First-principles data

We ran r²SCAN on tetragonal KLaRuO$_{4}$ (space group I4mm) (+1.5% (001) biaxial strain) and found that its density of states at the Fermi energy is 0.637 states/eV per atom, its strain-induced change in total energy is 6.044 meV atom⁻¹ and its mean in-plane stress (negative in compression) is 4.407 GPa.

When trigonal InGaAs$_{2}$ (space group P3m1) (+3% (11-20) biaxial strain) is calculated with PBE, the volume is 27.8 Å³/atom.

We ran SCAN on rhombohedral AuCoSe$_{2}$ (space group R3m) and found that its DOS near E$_{F}$ (about ±0.2 eV) is 0.705 states/eV per atom and its average band velocity magnitude at E$_{F}$ is 4.218 10⁵ m/s.

When TiV2NbO8 (space group Cmmm) (-1.5% biaxial strain in the (001) plane) is calculated with PBEsol, the unit cell dimension a is 6.416 angstrom, the cell length b is 6.437 angstrom, the unit cell dimension c is 5.935 angstrom, the density ρ is 5.022 g/cm³, the average nearest-neighbour interatomic distance is 1.935 angstrom and the min. V–1NN distance is 1.906 angstrom.

We ran LDA on hexagonal SiGe (space group P6$_{3}$/mmc) and found that its volume is 17.2 Å³/atom.

When cubic W$_{6}$PtAl (space group Pm-3) is calculated with revPBE, the DOS near E$_{F}$ (about ±0.2 eV) is 0.435 states/eV per atom.

We ran r²SCAN on orthorhombic KAlRu$_{2}$O$_{6}$ (space group Imm2) (+1% (001) biaxial strain) and found that its unit cell dimension a is 5.859 angstrom, its cell length b is 7.279 angstrom, its unit cell dimension c is 5.121 angstrom, its density ρ is 5.539 g/cm³, its average nearest-neighbour interatomic distance is 1.916 angstrom and its min. K–1NN distance is 2.301 angstrom.

We ran PBEsol on ZrTi3O8 (space group P2/m) (-3% biaxial strain in the (010) plane, other dimensions held) and found that its lowest optical-branch frequency at the BZ center (negative for an imaginary mode) is 49.99 cm-1, its direction-averaged optical dielectric constant is 7.144 and its directionally averaged long-wavelength refractive index is 2.673.

We ran SevenNet-0 (machine-learned potential) on monoclinic Mg$_{3}$HgO$_{4}$ (space group P2/m) (remark: without LO-TO splitting) and found that its highest phonon wavenumber at q = 0 (without LO–TO splitting) is 568 cm-1.

We ran LDA on tetragonal MoGeSi (space group I4mm) (+1.2% (110) biaxial strain) and found that its DOS near E$_{F}$ (about ±0.2 eV) is 0.157 states/eV per atom and its average band velocity magnitude at E$_{F}$ is 4.226 10⁵ m/s.

We ran GLLB-SC on trigonal TiSiC$_{2}$ (space group P3m1) (pressurized to 9 GPa) and found that its CBM effective mass is 1.02 m0.

When tetragonal HfZrTa$_{2}$S$_{8}$ (space group P422) (in the HfZrTi$_{2}$S$_{8}$ lattice) is calculated with PBEsol, the average nearest-neighbour interatomic distance is 2.416 angstrom and the average distance from the Ta site to its 4 nearest neighbors is 2.371 angstrom.

When Zr5C2As3 (space group R-3m) is calculated with MACE-MPA-0 (machine-learned potential), the bulk elastic modulus is 151 GPa.

In experiments on In2O3 (Ia-3), the band gap is 2.95 eV (ceramic, diffuse reflectance). When monoclinic In$_{2}$O$_{3}$ (space group C2/c) is calculated with PBE0@PBE, the calculated band gap is 3.27 eV.

When monoclinic SnTiS$_{4}$ (space group P2/m) is calculated with PBE+D3(BJ), the average distance from the Ti site to its 6 nearest neighbors is 2.450 angstrom.

We ran PBE on a freestanding sheet of PdTaNbSe$_{6}$ (in the PdTaNbS$_{6}$ lattice) and found that its DOS near E$_{F}$ (about ±0.2 eV) is 0.192 states/eV per atom.